Experimentally, BaSnS2 (P21/c) has a volume of 28.57 Å³/atom (diffraction). BaSnS2 [C2/c] was studied in r2SCAN+rVV10, where its cell volume per atom equals 29.0 A^3/atom.